DFT results

With DFT (LDA), we obtain for cesium sodium copper telluride (CsNa₂CuTe₂) (P4mm) a V/N of 32.8 Å³ per atom.

With DFT-PBE, we obtain for Al2B2N3As (Pmm2) a reciprocal of the direction-averaged inverse hole effective mass of 0.664 mₑ.

Calculations on HfV2MoN4 (P2/m) (-2.4% biaxial strain in the (001) plane, other dimensions held) with DFT-PBE yield an average nearest-neighbor distance of 2.109 Å, a shortest V–neighbor distance in the first coordination shell of 2.101 Å and a maximum distance from V to its first-shell neighbors of 2.171 Å.

With HSE06@PBE, we obtain for Ga₂AlPAs₂ (Imm2) (-0.5% equibiaxial strain in (001)) a theoretical minimum vertical band gap of 1.864 eV.

With DFT (LDA), we obtain for nickel germanide (Ni₂Ge) (P6₃/mmc) (under an applied pressure of 6 GPa) a density of states N(E) averaged over approximately E_F ± 0.2 eV of 0.583 states/eV per atom.

With DFT-PBEsol, we obtain for strontium calcium tin oxide (SrCaSn₂O₆) (P4/mmm) an effective mass of electrons of 0.21 mₑ.

With vdW-DF-cx, we obtain for SnGePb₃ (Cm) (remark: doubtful: it includes the strain energy of another functional's geometry) a ΔE_f of 0.29 eV/atom.

With DFT-PBE, we obtain for AlGaF6 (R-3) (+1.5% biaxial strain in the (0001) plane) (remark: without LO-TO splitting) a highest phonon wavenumber at q = 0 (without LO–TO splitting) of 655 cm^-1.

Calculations on intermetallic Na₂Pt (P6₃/mmc) with DFT-PBEsol yield an isotropic shear modulus μ (Hill approximation) of 10.57 GPa, a Young's modulus E in the Hill approximation of 28.71 GPa, an elastic stiffness c11 of 60.47 GPa, an elastic stiffness c12 of 38.99 GPa, an elastic stiffness c13 of 12.65 GPa and an elastic stiffness c33 of 57.78 GPa.

With DFT (LDA), we obtain for a 2D form of ZrNBr (ε_biax = -2% in plane) a reciprocal of the direction-averaged inverse hole effective mass of 1.558 mₑ, a ΔE vs. the undeformed cell of 12.03 meV/atom and an average in-plane stress (tensile positive) of -5.432 N/m.

Calculations on intermetallic Fe₃Ni₂ (P4/mmm) with EAM (force field) (remark: doubtful: it relaxed to a cell whose proportions differ from the given one's by over 8%) yield a V/N of 10.6 Å³ per atom.

Calculations on gallium aluminum indium arsenide (Ga₄AlIn₃As₈) (R3m) with DFT-PBE yield a V/N of 26.0 Å³ per atom.

Calculations on Sr (Im-3m) with DFT (LDA) yield a density of states N(E) averaged over approximately E_F ± 0.2 eV of 1.023 states/eV per atom and an average Fermi velocity of 3.163 10⁵ m/s.

Calculations on hexagonal CdTe (P6₃mc) with Stillinger-Weber (force field) yield an elastic stiffness c44 of 18.21 GPa, a VRH Poisson's ratio of 0.298, a v_L (polycrystal) of 3.436 km/s, a S-wave velocity of the polycrystalline material of 1.844 km/s and an elastic Debye temperature θ_D of 189.3 K. Experimentally, CdTe (F-43m) has a Poisson's ratio of 0.4 and a longitudinal speed of sound of 3.08 km/s. Experimentally, CdTe (phase not stated) has a Debye temperature of 158 K (bulk value). Experimentally, CdTe (zincblende, F-43m) has a transverse speed of sound of 1.7 km/s (300 K).

With optB88-vdW, we obtain for sodium bromide (NaBr) (Fm3̄m) (keeping the AgBr lattice) a reciprocal of the direction-averaged inverse hole effective mass of 0.934 mₑ, an isotropic shear modulus μ (Hill approximation) of 15.70 GPa, a Young's modulus E in the Hill approximation of 40.33 GPa, an elastic stiffness c11 of 68.89 GPa and an elastic stiffness c12 of 12.37 GPa. As measured, unstrained NaBr (Fm-3m) has a shear modulus of 11.6 GPa, a Young's modulus of 29 GPa and a C12 of 10.13 GPa (single crystal, 298 K). As measured, unstrained NaBr (cubic, Fm-3m) has a C11 of 40 GPa (single crystal, 298 K).

Calculations on lanthanum ruthenium phosphide (LaRu₂P₂) (I4/mmm) (+1.2% equibiaxial strain in (110)) with DFT-r2SCAN yield an a of 4.041 Å, a unit cell dimension c of 11.08 Å, a crystallographic density D_x of 7.396 g/cc, an average nearest-neighbor distance of 2.511 Å, a shortest Ru–neighbor distance in the first coordination shell of 2.323 Å and a maximum distance from Ru to its first-shell neighbors of 2.323 Å. Experimentally, unstrained LaRu2P2 (ThCr2Si2-type tetragonal, I4/mmm) has a = 4.025, c = 10.662 Å (powder X-ray diffraction).

With DFT (LDA), we obtain for Sc₂Ge₂S₅ (P3̄m1) a reciprocal of the direction-averaged inverse hole effective mass of 0.395 mₑ, an isotropic shear modulus μ (Hill approximation) of 30.69 GPa, a Young's modulus E in the Hill approximation of 77.50 GPa, an elastic stiffness c11 of 128.9 GPa and an elastic stiffness c12 of 34.76 GPa.

With DFT-PBE, we obtain for lead titanium tin oxide (Pb₂TiSnO₆) (P4/mmm) a theoretical minimum vertical band gap of 1.880 eV.

With B3PW91, we obtain for Al₄Te₂SeS (P3m1) (-3% equibiaxial strain in (0001)) a theoretical minimum vertical band gap of 2.494 eV.

Calculations on TaRuC2 (P4/mmm) with SCAN yield a ΔE_f of 0.15 eV/atom.

With DFT-PBEsol, we obtain for intermetallic Al₃Sn (P6₃/mmc) (keeping the Ti₃Sn lattice) an average nearest-neighbor distance of 2.835 Å and an average of the 12 shortest interatomic distances from the Al site of 2.899 Å.

Calculations on Li6TeO6 (R-3) (+3.6% biaxial strain in the (0001) plane, other dimensions held) with DFT-PBEsol (remark: doubtful) yield a reciprocal of the direction-averaged inverse hole effective mass of 7.003 mₑ.

Calculations on a 2D form of zirconium tin sulfide (ZrSn₃S₈) with DFT (LDA) yield a reciprocal of the direction-averaged inverse hole effective mass of 0.354 mₑ.

Calculations on 15R-SiC (under +2.25% shear between [0001] and [112̄0]) with DFT-PBEsol yield an effective mass of electrons of 0.35 mₑ. Experiment gives unstrained SiC (15R, R3m) an electron mass of 1 m_e.

Calculations on Ga₄Te₂SeS (P3m1) with DFT-HSE06 yield a theoretical band gap of 1.21 eV.

Calculations on aluminum niobium oxide (AlNbO₄) (P4̄m2) (under an applied pressure of 4 GPa) with HSE06@PBE yield a theoretical band gap of 4.29 eV.

Calculations on VReSe4 (P-6m2) with DFT (LDA) yield a density of states N(E) averaged over approximately E_F ± 0.2 eV of 0.946 states/eV per atom, a maximum spin magnetic moment on a single atom of 0.000 Bohr magnetons and a spin polarization near E_F of 7.70 %.

With LDA (VWN), we obtain for tantalum germanide (TaGe₂) (I4/mmm) (uniaxial strain ε = +1% along [100]) a density of states N(E) averaged over approximately E_F ± 0.2 eV of 0.275 states/eV per atom and an average Fermi velocity of 7.825 10⁵ m/s.

Calculations on GeSiO₄ (F4̄3m) with MACE-MPA-0+D3(BJ) (machine-learned potential) yield an isotropic shear modulus μ (Hill approximation) of 41.97 GPa, a Young's modulus E in the Hill approximation of 113.7 GPa, an elastic stiffness c11 of 160.0 GPa, an elastic stiffness c12 of 115.5 GPa, an elastic stiffness c44 of 64.07 GPa and a VRH Poisson's ratio of 0.355.

With DFT-PBEsol, we obtain for intermetallic Fe₉PtPd₂ (P4/mmm) (+1% equibiaxial strain in (001)) an a of 3.721 Å, a unit cell dimension c of 10.86 Å, a crystallographic density D_x of 10.06 g/cc, an average nearest-neighbor distance of 2.591 Å, a shortest Fe–neighbor distance in the first coordination shell of 2.588 Å and a maximum distance from Fe to its first-shell neighbors of 2.631 Å.

Calculations on ScSbS₃ (C2/m) with PBE+D3(BJ) yield an average of the 5 shortest interatomic distances from the Sc site of 2.634 Å.

With PBE0@PBE, we obtain for Cs2PNO6 (Pm) (+2% biaxial strain in the (100) plane) a theoretical minimum vertical band gap of 5.828 eV.